Task: estimate the PBEsol result for monoclinic BaBiO3 in C2/m (+2% biaxial strain parallel to (001)).
Answer: wavenumber of the lowest-lying optical phonon at the Brillouin zone centre (negative if imaginary) 25.12 cm-1

Q: What does AM05 give for MnPtF6 in R-3 ([11-20] axis strained uniaxially by +1%)?
A: The calculated bandgap energy is 1.53 eV.

In experiments on unstrained In2Si2O7 (C2/m), the highest zone-centre phonon is 1175 cm⁻¹ (infrared spectroscopy).
Q: What does HSE06 give for In2Si2O7 in C2/m (+2% strain along [001], no Poisson relaxation) (remark: without LO-TO splitting)?
A: The ω_max(Γ) is 1137 cm-1.

Q: What does HSE06 give for Ta2Zr3VN6 in P-6m2?
A: The average DOS within approximately ±0.4 eV of the Fermi level is 0.320 states/eV per atom.

Q: What does vdW-DF3-opt2 give for Cd2ZrO4 in Imma?
A: The volume per atom is 14.4 Å^3/atom.

Q: What does PBEsol give for CaCu2Al3 in P6/mmm?
A: The in-plane ρλ product is 14.28 10⁻¹⁶ Ω m², the (ρλ)_c is 14.79 10⁻¹⁶ Ω m², the polycrystalline Poisson's ratio ν (Hill average) is 0.207, the aggregate compressional wave velocity VP is 6.503 km/s, the polycrystalline transverse sound velocity is 3.952 km/s and the Debye temperature derived from elastic moduli is 508.3 K.

Task: estimate the PBEsol result for BeZn3O4 in P-4m2.
Answer: effective mass of electrons 0.23 m₀

Q: What does rigid-ion Morse (force field) give for Zn2ZrO4 in Pbam?
A: The K0 is 178 GPa.

Task: estimate the r²SCAN+D3(BJ) result for BiSc3S2Te4 in R3m (remark: without LO-TO splitting).
Answer: ω_max(Γ) 279 cm-1

Q: What does OFR2 give for HfNb2N in P4/nmm (+1% biaxial strain parallel to (001))?
A: The calculated bandgap energy is 0.00 eV.

Task: estimate the PBEsol result for Pb2Si in I-4m2.
Answer: K0 39 GPa

In the lab, NiWO4 (P2/c) shows an ordered moment of 2.25 μB (for Ni, by neutron diffraction, on a single crystal).
Q: What does PBEsol give for NiWO4 in P2/c (+2% biaxial strain in the (001) plane) (remark: not the ground state)?
A: The max. atomic spin moment ms is 1.544 μ_B, the strain-induced change in total energy is 7.180 meV per atom and the average in-plane normal stress (+ tensile, − compressive) is 5.380 GPa.

Task: estimate the PET-OMat-S (machine-learned potential) result for Na2ThAs2 in P-3m1.
Answer: volume per atom 26.8 Å^3/atom

Q: What does HSE12+SOC give for LaAgZnGa2 in I-4m2?
A: The average DOS within approximately ±0.2 eV of the Fermi level is 0.286 states/eV per atom.

Task: estimate the PBEsol result for ZrSi5C6 in R3 (in the TiSi5C6 lattice) (remark: without LO-TO splitting).
Answer: ω_max(Γ) 931 cm-1

Q: What does r²SCAN+D3(BJ) give for Mo2SSe2Te in R3m (+1.2% biaxial strain parallel to (0001))?
A: The εzz (z normal to the (0001) plane) is -0.710 %.

Task: estimate the PBEsol+DMFT result for Co2ZnGe in Cmmm.
Answer: maximum long-time d-shell magnetic moment in the paramagnetic phase 0.195 μ_B, largest equal-time local magnetic moment of any d shell 1.346 μ_B and quasiparticle mass enhancement factor m*/mb 1.481

Task: estimate the PBEsol result for CuCdAlTe3 in Cm.
Answer: volume per atom 29.1 Å^3/atom

Task: estimate the r²SCAN result for Rh4AgLi in Pmmm (+3.6% shear strain between [010] and [001]).
Answer: average nearest-neighbor distance ⟨dNN⟩ 2.527 Å, distance from lithium to the closest atom in its first coordination shell 2.451 Å and distance from lithium to the furthest atom in its first coordination sphere 2.722 Å

Task: estimate the r²SCAN result for AgCuCdSnSe2S2 in P1.
Answer: volume per atom 24.4 Å^3/atom

Q: What does TASK give for LiZnSbO4 in I-4?
A: The effective mass of electrons is 0.53 m₀.

Task: estimate the LDA result for RhAlCl6 in C2.
Answer: K0 30 GPa

Q: What does MACE-MPA-0 (machine-learned potential) give for Zr4NiSi in I422?
A: The volume per atom is 18.9 Å^3/atom.

Q: What does PBEsol give for GaB4As4Sb in I-4?
A: The elastic stiffness c33 is 212.0 GPa, the elastic stiffness c44 is 112.1 GPa, the Γ-point frequency of the computational cell's topmost phonon branch is 643.6 cm-1, the polycrystalline Poisson's ratio ν (Hill average) is 0.180, the estimated Vickers hardness (empirical correlation) is 14.08 GPa and the aggregate compressional wave velocity VP is 6.543 km/s.